{"compound": "Sm23Mg4Pt7", "space_group": "P63mc", "method": "DFT (r2SCAN)", "remark": "4f moments left out", "largest atomic magnetic moment [μ_B]": 0.09, "J_s [T]": 0.02, "absolute value of the spin polarization at E_F [%]": 4}
{"compound": "WCo2Ir", "space_group": "Cmcm", "method": "DFT (r2SCAN)", "largest atomic magnetic moment [μ_B]": 1.27, "J_s [T]": 0.00, "absolute value of the spin polarization at E_F [%]": 0.00, "energy advantage of parallel spin alignment over the best alternative arrangement [meV per magnetic atom]": -12}
{"compound": "Ni(BF4)F", "space_group": "I-4", "method": "r2SCAN+U", "remark": "the magnetic order is undecided", "largest atomic magnetic moment [μ_B]": 1.76, "J_s [T]": 0.29, "energy advantage of parallel spin alignment over the best alternative arrangement [meV per magnetic atom]": 0.0}
{"compound": "PbTi14Sn4TcO40", "space_group": "P-1", "method": "DFT (r2SCAN)", "largest atomic magnetic moment [μ_B]": 1.65, "J_s [T]": 0.00, "energy advantage of parallel spin alignment over the best alternative arrangement [meV per magnetic atom]": -3}
{"compound": "Bi16CuZr15O56", "space_group": "P1", "method": "DFT (r2SCAN)", "remark": "the magnetic order is undecided", "largest atomic magnetic moment [μ_B]": 0.21, "J_s [T]": 0.01}
{"compound": "K4PtO5", "space_group": "C2", "method": "DFT (r2SCAN)", "largest atomic magnetic moment [μ_B]": 0.58, "J_s [T]": 0.00, "energy advantage of parallel spin alignment over the best alternative arrangement [meV per magnetic atom]": -2}
{"compound": "CoO2 (cobalt dioxide)", "space_group": "P-31m", "method": "r2SCAN+U+rVV10", "remark": "the magnetic order is undecided", "largest atomic magnetic moment [μ_B]": 2.79, "J_s [T]": 0.00}
{"compound": "Cu2FeSiS4", "space_group": "Pmn21", "method": "DFT (r2SCAN)", "largest atomic magnetic moment [μ_B]": 3.22, "J_s [T]": 0.00, "energy advantage of parallel spin alignment over the best alternative arrangement [meV per magnetic atom]": -7, "experimental value": "ordered moment 2.9 μB (for Fe, 2 K, neutron powder diffraction)"}
{"compound": "L12 Pd3Ag", "method": "DFT (r2SCAN)", "remark": "the magnetic order is undecided", "largest atomic magnetic moment [μ_B]": 0.20, "J_s [T]": 0.11, "absolute value of the spin polarization at E_F [%]": 15, "energy advantage of parallel spin alignment over the best alternative arrangement [meV per magnetic atom]": 1}
{"compound": "Mo2FeB2 (molybdenum iron boride)", "space_group": "P4/mbm", "method": "DFT (r2SCAN)", "largest atomic magnetic moment [μ_B]": 2.55, "J_s [T]": 0.00, "absolute value of the spin polarization at E_F [%]": 0.00, "energy advantage of parallel spin alignment over the best alternative arrangement [meV per magnetic atom]": -88}
{"compound": "MgMnW3N5", "space_group": "P63mc", "method": "DFT (r2SCAN)", "largest atomic magnetic moment [μ_B]": 3.85, "J_s [T]": 0.00, "absolute value of the spin polarization at E_F [%]": 0.00, "energy advantage of parallel spin alignment over the best alternative arrangement [meV per magnetic atom]": -168}
{"compound": "Sn12Ta5Se22", "space_group": "P1", "method": "r2SCAN+rVV10", "remark": "the magnetic order is undecided", "largest atomic magnetic moment [μ_B]": 0.32, "J_s [T]": 0.00, "absolute value of the spin polarization at E_F [%]": 0.00, "energy advantage of parallel spin alignment over the best alternative arrangement [meV per magnetic atom]": -19}
{"compound": "Ag3F5", "space_group": "C2/m", "method": "DFT (r2SCAN)", "remark": "the magnetic order is undecided", "largest atomic magnetic moment [μ_B]": 0.43, "J_s [T]": 0.10, "absolute value of the spin polarization at E_F [%]": 100}
{"compound": "TaCo4Ga3", "space_group": "Pmmn", "method": "DFT (r2SCAN)", "largest atomic magnetic moment [μ_B]": 0.90, "J_s [T]": 0.31, "absolute value of the spin polarization at E_F [%]": 20, "energy advantage of parallel spin alignment over the best alternative arrangement [meV per magnetic atom]": 15}
{"compound": "FeSb2 (iron diantimonide)", "space_group": "I4/mcm", "method": "DFT (r2SCAN)", "largest atomic magnetic moment [μ_B]": 2.84, "J_s [T]": 0.50, "absolute value of the spin polarization at E_F [%]": 26, "energy advantage of parallel spin alignment over the best alternative arrangement [meV per magnetic atom]": 81}
{"compound": "Ba2YReO6", "space_group": "Fm-3m", "method": "DFT (r2SCAN)", "remark": "the magnetic order is undecided", "largest atomic magnetic moment [μ_B]": 0.92, "J_s [T]": 0.16, "absolute value of the spin polarization at E_F [%]": 100, "energy advantage of parallel spin alignment over the best alternative arrangement [meV per magnetic atom]": 2, "experimental value": "ordered moment 0.47 μB (powder, for Re, 6 K, elastic neutron scattering)"}
{"compound": "CuFeSiS4", "space_group": "I-4", "method": "DFT (r2SCAN)", "largest atomic magnetic moment [μ_B]": 3.53, "J_s [T]": 0.00, "energy advantage of parallel spin alignment over the best alternative arrangement [meV per magnetic atom]": -63}
{"compound": "Zn15Co16SiO48", "space_group": "P1", "method": "hybrid DFT (HSE06)", "largest atomic magnetic moment [μ_B]": 0.87, "J_s [T]": 0.00, "energy advantage of parallel spin alignment over the best alternative arrangement [meV per magnetic atom]": -5}
{"compound": "YPaAs2", "space_group": "R-3m", "method": "DFT (r2SCAN)", "largest atomic magnetic moment [μ_B]": 0.91, "J_s [T]": 0.00, "absolute value of the spin polarization at E_F [%]": 0.00, "energy advantage of parallel spin alignment over the best alternative arrangement [meV per magnetic atom]": -14}
{"compound": "Zr4Ti2TaMoSe16", "space_group": "C2/m", "method": "r2SCAN+rVV10", "remark": "the magnetic order is undecided", "largest atomic magnetic moment [μ_B]": 1.80, "J_s [T]": 0.06, "energy advantage of parallel spin alignment over the best alternative arrangement [meV per magnetic atom]": -11}
{"compound": "La15TcO16Se4S8", "space_group": "Pm", "method": "DFT (r2SCAN)", "remark": "the magnetic order is undecided", "largest atomic magnetic moment [μ_B]": 2.22, "J_s [T]": 0.05, "energy advantage of parallel spin alignment over the best alternative arrangement [meV per magnetic atom]": -1}
{"compound": "BaSc2O", "space_group": "Pm", "method": "DFT (r2SCAN)", "remark": "the magnetic order is undecided", "largest atomic magnetic moment [μ_B]": 0.20, "J_s [T]": 0.00, "absolute value of the spin polarization at E_F [%]": 0.00, "energy advantage of parallel spin alignment over the best alternative arrangement [meV per magnetic atom]": -1}
{"compound": "MoCd7As16", "space_group": "I222", "method": "r2SCAN+rVV10", "largest atomic magnetic moment [μ_B]": 2.52, "J_s [T]": 0.00, "energy advantage of parallel spin alignment over the best alternative arrangement [meV per magnetic atom]": -2}
{"compound": "Nb5Se8", "space_group": "P63/mmc", "method": "r2SCAN+rVV10", "largest atomic magnetic moment [μ_B]": 1.05, "J_s [T]": 0.06, "absolute value of the spin polarization at E_F [%]": 26, "energy advantage of parallel spin alignment over the best alternative arrangement [meV per magnetic atom]": 5}